## tetragonal CaYSe₂ (space group P4/mmm, tetragonal)
HSE06 results
calculated energy gap: 0.00 eV

## α-GeSe (space group Pnma), +0.5% uniaxial strain along [010]
rVV10 results
softest optical mode frequency at q = 0 (negative if unstable): 22.67 cm⁻¹

## trigonal SrH₂S₂ (space group P3̄m1, trigonal)
DD-r2SCANH results
calculated energy gap: 5.75 eV

## rhombohedral CsNaPtH₂ (space group R3m, rhombohedral)
PBEsol results
cell volume per atom: 26.6 Å³/atom

## orthorhombic GeSi₅C₂ (space group Pmm2, orthorhombic)
r2SCAN results
E_form: 0.21 eV per atom

## NaCdIrH6 (space group F-43m)
PBEsol results
softest optical mode frequency at q = 0 (negative if unstable): 70.19 cm⁻¹

## hexagonal La₂GaAl₂Ge (space group P6̄m2, hexagonal)
HSE06 results
E_form: -0.77 eV per atom

## rhombohedral Cd₂BiSbO₆ (space group R3̄, rhombohedral), same cell size and shape as Zn₂BiSbO₆
PBEsol results
softest optical mode frequency at q = 0 (negative if unstable): 83.58 cm⁻¹
⟨ε∞⟩: 5.309
n∞ (orientational average): 2.304
birefringence (ne − no): 0.116

## Y2In (space group P63/mmc), +2.4% uniaxial strain along [1-100]
r2SCAN+SOC results
cell volume per atom: 28.6 Å³/atom
expt.: unstrained Y2In (P63/mmc): volume 28.26 Å³/atom (diffraction)

## orthorhombic Mo₂VSi₆ (space group C222, orthorhombic)
PBEsol results
E_form: -0.58 eV per atom

## rhombohedral CuAu₂In₄ (space group R3̄m, rhombohedral)
TM results
cell volume per atom: 21.3 Å³/atom

## tetragonal In₅P₄As (space group I4̄m2, tetragonal)
PBEsol results
bulk elastic modulus: 64 GPa

## Zr3SSe5 (space group P3m1), +2% biaxial strain in the (0001) plane
DSH results
calculated direct band gap: 1.787 eV

## orthorhombic Co₂C (space group Pnnm, orthorhombic), +1.2% uniaxial strain parallel to [100]
PBEsol results
remark: without LO-TO splitting
highest optical phonon frequency at Γ: 711 cm⁻¹

## C40 VSi₂ (space group P6₂22, hexagonal), under biaxial strain of -1% in the (112̄0) plane
MACE-MPA-0 (machine-learned potential) results
softest optical mode frequency at q = 0 (negative if unstable): 184.1 cm⁻¹

## trigonal BaSr₂CoSi₂O₈ (space group P3̄m1, trigonal)
PBEsol results
magnetic moment: 0.21 Bohr magnetons per atom

## zinc-blende MgSe (space group F4̄3m, cubic), under biaxial strain of +1.5% in the (001) plane
r2SCAN results
softest optical mode frequency at q = 0 (negative if unstable): 264.0 cm⁻¹
⟨ε∞⟩: 4.244
n∞ (orientational average): 2.060
birefringence (ne − no): -0.007
expt.: unstrained MgSe (phase not stated): refractive index 2.44 (at 589 nm); unstrained MgSe (rock salt, Fm-3m): electronic permittivity 5.9

## tetragonal ZnSc₂ZrN₄ (space group I4̄, tetragonal)
PBEsol results
cell volume per atom: 13.8 Å³/atom

## tetragonal Ca₂Pd (space group I4/mcm, tetragonal)
HISS+SOC results
calculated energy gap: 0.00 eV

## orthorhombic SnCGeSi₅ (space group Pmm2, orthorhombic)
LDA results
density of electronic states g(E) within roughly 0.2 eV on either side of the Fermi level: 0.074 states/eV per atom

## thortveitite-type Sc₂Si₂O₇, +2.4% biaxial (001) strain at constant perpendicular cell length
rigid-ion Morse (force field) results
energy difference ΔE with respect to the unstrained lattice: 14.56 meV atom⁻¹
average in-plane stress (tensile positive): 7.814 GPa

## rhombohedral Cd₂Hg₂ZnS₅ (space group R3m, rhombohedral), under biaxial strain of -0.75% in the (0001) plane
PBEsol results
remark: without LO-TO splitting
highest optical phonon frequency at Γ: 323 cm⁻¹

## monoclinic B₄N₂AsP (space group Pm, monoclinic)
AM05 results
cell volume per atom: 9.0 Å³/atom

## B3AlAsSb3 (space group P3m1)
WC results
remark: doubtful: it includes the strain energy of another functional's geometry
E_form: 0.36 eV per atom